Calculations on Sb substituting for Ni in NiO (space group R-3m) (1 in 14) with GGA-PBEsol (remark: doubtful: the moment doesn't fit the electron count, so bands are partly filled on this k-mesh) yield a total spin magnetic moment of the cell of 1.3 μ_B and a max. atomic spin moment m<sub>s</sub> of 1.258 μ_B.

With GGA-PBE, we obtain for a (100)-oriented surface of monoclinic magnesium metasilicate (space group C2/m) (18.9 Å thin film) an IP of 7.70 eV.

With HSE06@PBE, we obtain for a 2D sheet of monoclinic W<sub>2</sub>S<sub>3</sub>Se (space group Pm) (layer count 1) an IP of 5.71 eV.

Calculations on a 2D sheet of ScSbSeTe<sub>2</sub> with r2SCAN meta-GGA yield a unit-cell edge length a of 4.148 Å and a height difference Δz between the highest and lowest atoms of 6.950 Å.

Calculations on the (010) surface of AlNbO4 (space group Pbcn) (11.3 Å film) with GGA-PBEsol yield a conduction band minimum below the vacuum level of 4.09 eV.

With PET-OMat-S (machine-learned potential), we obtain for a (010)-oriented surface of orthorhombic CoMnSi (space group Pnma) (5.3 Å thin film) a surface energy σ of 2.44 J/m^2.

With PBE+D3(BJ), we obtain for a neutral Se vacancy (site 9 of 10) in Hf2Ta2TiSe10 (space group P3m1) (45-atom cell, from the pure elements) a formation enthalpy of 2.75 eV.

Calculations on a (100)-oriented surface of tetragonal GaInTe<sub>5</sub> (space group I-4) (11.9 Å thin film) with HSE06@PBE yield a computed energy gap of 1.67 eV.

With GGA-PBE, we obtain for paraelectric lithium metatantalate a ρ of 7.186 g/cm³, a mean nearest-neighbour distance of 1.990 Å, a unit-cell edge length a of 5.228 Å, a lattice parameter c of 13.82 Å and an average distance between Ta and its 6 nearest neighbours of 1.999 Å. When LiTaO3 (R-3c) is measured, a = 5.22, c = 13.763 Å (trigonal). When LiTaO3 (trigonal (3m), R3c) is measured, the density is 7.46 g/cm³ (single crystal).

Calculations on monoclinic chromous fluoride (space group P2<sub>1</sub>/c) with PBEsol+U yield a max. atomic spin moment m<sub>s</sub> of 3.762 μ_B. When it is measured, the ordered moment is 3.96 μB (for Cr, 4.2 K).

With GGA-PBE, we obtain for a (10-10)-oriented surface of trigonal niobium hemicarbide (space group P-3m1) (5.4 Å thin film) an electron work function of 3.40 eV.

With GGA-PBE, we obtain for hexagonal Pd<sub>6</sub>SiGe<sub>2</sub> (space group P-6) (remark: doubtful: it includes the strain energy of another functional's geometry) a formation energy of -0.56 eV/atom.

Calculations on AlGaO3 (space group R32) with GGA-PBEsol yield a ρ of 5.246 g/cm³, a mean nearest-neighbour distance of 1.898 Å, a unit-cell edge length a of 4.896 Å, a lattice parameter c of 13.24 Å and an average distance between Al and its 6 nearest neighbours of 1.929 Å.

With GGA-PBEsol, we obtain for cubic ZnBa<sub>2</sub>TeO<sub>6</sub> (space group Fm-3m) an average volume per atom of 13.4 A^3/atom.

With revPBE, we obtain for a 2D sheet of GaIn<sub>2</sub>Al<sub>3</sub>Te<sub>3</sub>Se<sub>3</sub> (remark: doubtful) an IP of 5.10 eV.

Calculations on the (010) surface of LaTaO4 (space group Cmc21) (7.3 Å film) with CHGNet 0.3.0 (machine-learned potential) yield a surface energy σ of 0.58 J/m^2.

Calculations on a Ti-for-Nb substitution (TiNb) in 1:2 ordered perovskite barium magnesium niobium oxide (dopant: Ti, 16.7%) with r2SCAN meta-GGA yield a unit-cell edge length a of 5.773 Å, a lattice parameter c of 7.086 Å, a ⟨d<sub>NN</sub>⟩ (dopant site, 6-fold coordination) of 2.009 Å and a relative change in volume per atom of -0.444 %.

Calculations on an Y-for-Mg substitution (YMg) in trigonal ZnMgO<sub>2</sub> (space group P3m1) (biaxial ε<sub>∥</sub> = -1.5% on (0001), doping level 1/9) with GGA-PBEsol yield an energy of substitution of -0.22 eV.

With SevenNet-0 (machine-learned potential), we obtain for As substituting for O (1-fold site) in CSiO4 (space group I41md) (1 in 16) an energy of substitution of 5.46 eV.

With r2SCAN+SOC, we obtain for a (100)-oriented surface of orthorhombic PtHfGe<sub>2</sub> (space group Pmn2<sub>1</sub>) (7.6 Å thin film) (remark: doubtful: it includes the strain energy of another functional's geometry) a surface energy σ of 1.49 J/m^2.

With GGA-PBE, we obtain for cubic Si<sub>3</sub>Ge<sub>5</sub> (space group P-43m) a G<sub>VRH</sub> of 52.95 GPa, a polycrystalline Young's modulus (Hill) of 127.2 GPa, a c<sub>11</sub> of 124.2 GPa, a c<sub>12</sub> of 44.47 GPa, a c<sub>44</sub> of 64.06 GPa and a VRH Poisson's ratio of 0.202.

With HSE06 hybrid DFT, we obtain for cubic aluminium nitride (space group F-43m) a computed energy gap of 4.55 eV. When it is measured, the band gap is 5.4 eV (zincblende, indirect).

Calculations on a neutral Li vacancy in NaLiClBr (space group R3m) (28-atom cell) with GGA-PBE yield a total spin magnetic moment of the cell of 0.996 μ_B and a max. atomic spin moment m<sub>s</sub> of 0.120 μ_B.

Calculations on trigonal Sn<sub>2</sub>Pb<sub>2</sub>Cs<sub>2</sub>O<sub>7</sub> (space group P-3) with GGA-PBE yield a m<sub>e</sub>* of 0.97 m0.

With GGA-PBE, we obtain for the (110) surface of Y2Sc2InN5 (space group I4/mmm) (4.7 Å film) an IP of 3.26 eV.

With HSEsol, we obtain for a (11-20)-oriented surface of rhombohedral AlZnScO<sub>4</sub> (space group R3m) (8.0 Å thin film) an IP of 6.95 eV.

With SevenNet-0 (machine-learned potential), we obtain for a neutral Nb vacancy (VNb) in tetragonal niobium monophosphide (space group I4<sub>1</sub>md) (36-atom host supercell, Nb-rich regime) a formation enthalpy of 2.22 eV.

Calculations on a (100)-oriented surface of orthorhombic FeW<sub>2</sub>B<sub>2</sub> (space group Immm) (9.5 Å thin film) with GGA-PBE (remark: doubtful) yield a surface energy σ of 4.07 J/m^2.

With rev-vdW-DF2, we obtain for a 2D sheet of trigonal Pb<sub>3</sub>CSe (space group P3m1) (N = 2 layers) a mean nearest-neighbour distance of 2.667 Å, a height difference Δz between the highest and lowest atoms of 17.27 Å and a mean spacing of neighbouring layers of 10.21 Å.

With GGA-PBE, we obtain for lonsdaleite-type elemental tin an average volume per atom of 36.8 A^3/atom. In experiments on Sn (I41/amd), the volume is 27.06 Å³/atom (298 K, diffraction).

Calculations on a (110)-oriented surface of half-Heusler NiTiSi (7.9 Å thin film) with GGA-PBEsol yield an IP of 4.15 eV.

With r2SCAN meta-GGA, we obtain for a (100)-oriented surface of tetragonal BiLaSr (space group I4/mmm) (4.9 Å thin film) (remark: doubtful: it includes the strain energy of another functional's geometry) a surface energy σ of 0.67 J/m^2.